Simulation summary

Crystal, Symmetry, System, Method, Remark, Result, measured
Cu2SiO3, P6/mmm, -, HSE06, -, heat of formation -1.65 eV atom⁻¹, -
Zr3Fe5Al, P63/mmc, -, r²SCAN, -, bulk modulus K 131 GPa, -
Ti3Ag4S8, P3m1, -, r2SCAN+rVV10, -, magnetic moment per atom 0.00 μB per atom, -
double perovskite TaAlCa2O6, -, -, r²SCAN, without LO-TO splitting, top zone-centre optical mode 851 cm^-1, -
Mg8Rh4BeB23, Pm, (21-3) surface, r²SCAN, -, γ_surf 1.93 J/m^2, -
CuInI4, I-4, interstitial H, "r2SCAN, against HSE06's band edges", -, "depth of the donor charge transition level from the CBM 1.27 eV; acceptor ionisation energy (EA − EV) 1.27 eV; min(ET − EV, EC − ET) for the deepest defect level 1.27 eV; H⁺ interstitial formation energy at the valence band edge 0.85 eV", -
WTaCsN4, P-3, (0001) face, r2SCAN+rVV10, -, IP 4.38 eV, -
Cr2Mg3F12, P21212, (013) face, r²SCAN, -, CO adsorption energy E_ads from the exchange-correlation functional used in this trial -1.17 eV; CO bond distance in the adsorbed state 1.117 angstrom, -
Be3GePN5, P-4, -, r²SCAN, -, shear modulus 175 GPa; modulus of elasticity in tension 417 GPa, -
Ti13Se10S16, P-3m1, -, r2SCAN+rVV10, -, heat of formation -1.40 eV atom⁻¹, -
PbO2, P63mc, -, HSE06, -, "calculated smallest direct band-gap energy Eg,dir 1.29 eV; calculated Eg (with SOC) 1.17 eV", "PbO2 (β, P42/mnm): optical gap 1.7 eV"
Zn7Pt3, Imm2, -, r²SCAN, -, bulk modulus K 107 GPa, -
Te2SO7, Pmn21, -, HSE06, -, "calculated smallest direct band-gap energy Eg,dir 5.03 eV; calculated Eg (with SOC) 4.80 eV", -
CuBiP2Se6, C2/c, -, HSE06+D3, -, "calculated smallest direct band-gap energy Eg,dir 1.83 eV; mass per unit volume 5.74 g/cm^3", "CuBiP2Se6 (P-31c): band gap 1.2 eV (powder, 295 K, diffuse reflectance)"
CsSbSe2, P-3m1, -, HSE06, -, "calculated smallest direct band-gap energy Eg,dir 2.76 eV; calculated Eg (with SOC) 2.73 eV", -
CuLa4Sb4, P-43m, compare: mixture, LDA against the same mixture relaxed again, -, LDA energy relative to the mixture of competing phases 14 meV/atom, -